DFT results

We ran r²SCAN on tetragonal Ga4AlN5 (space group I-4m2) (remark: without LO-TO splitting) and found that its highest-frequency Γ mode without LO–TO splitting is 783 cm-1.
When tetragonal Na2HgS2 (space group I4/mmm) is calculated with HSE06, the theoretical direct gap Eg,dir is 2.860 eV.
We ran PBEsol on orthorhombic Cu2In4SbPSe4 (space group C222) and found that its formation energy per atom is -0.29 eV/atom.
We ran MS-B86bl on orthorhombic WRuSiGe3 (space group Amm2) (remark: doubtful: it includes the strain energy of another functional's geometry) and found that its formation energy per atom is -0.03 eV/atom.
We ran LDA on TaNb3Co4Si4 (space group P-43m) and found that its V/N is 14.2 Å^3/atom.
When orthorhombic BiInSb2S6 (space group Imm2) is calculated with r²SCAN, the V/N is 23.8 Å^3/atom.
When tetragonal In3AsSb2 (space group I-4m2) is calculated with r²SCAN, the minimum optical phonon frequency ω_min at the Γ point (imaginary modes negative) is 40.35 cm-1, the isotropic average of the lattice thermal conductivity tensor at 300 K is 11.31 W/(m K), the κph(300 K) perpendicular to the c axis is 11.96 W/(m K), the lattice thermal conductivity in the c direction at 300 K is 10.01 W/(m K) and the average κL at 300 K (isotopically pure) is 11.36 W/(m K).
We ran r²SCAN on α-quartz SiO2 (space group P3221) and found that its V/N is 12.6 Å^3/atom. In experiments on SiO2 (P3221), the volume is 12.56 Å³/atom (diffraction).
When RbCsSc2Se4 (space group P-6m2) (on the lattice of RbCsSc2S4) is calculated with GW (G0W0@PBEsol), the theoretical energy band gap is 2.39 eV.
When CdCuOS (space group P4/nmm) is calculated with LDA, the DOS within ~0.2 eV of EF is 0.286 states/eV per atom.
We ran r2SCAN+SOC on orthorhombic BaSrCdCl6 (space group Imm2) and found that its V/N is 28.2 Å^3/atom.
We ran r²SCAN on antiperovskite Fe3ZnC and found that its cell length a is 3.815 Å, its calculated density is 7.323 g/cm³, its mean NN distance is 2.066 Å and its mean interatomic distance between iron and its 2 nearest neighbouring atoms is 1.908 Å.
When rhombohedral Ca2Pt3Ag (space group R-3m) is calculated with r²SCAN, the DOS within ~0.2 eV of EF is 0.517 states/eV per atom, the Drude plasma energy ħω_p averaged over directions is 4.458 eV, the ωp (basal plane) is 4.630 eV, the c-axis unscreened plasma energy is 4.092 eV, the (ρλ)_avg over directions is 14.98 10⁻¹⁶ Ω m² and the ρλ figure of merit for basal-plane transport is 14.24 10⁻¹⁶ Ω m².
We ran r2SCAN+rVV10 on orthorhombic TiWCoPt (space group Pmmm) and found that its V/N is 13.9 Å^3/atom.
When orthorhombic NaK2TlBr4 (space group Cmmm) is calculated with PBEsol, the compression modulus is 18 GPa.
When Cs3TeO4F (space group P-43m) is calculated with SevenNet-0 (machine-learned potential), the V/N is 27.7 Å^3/atom.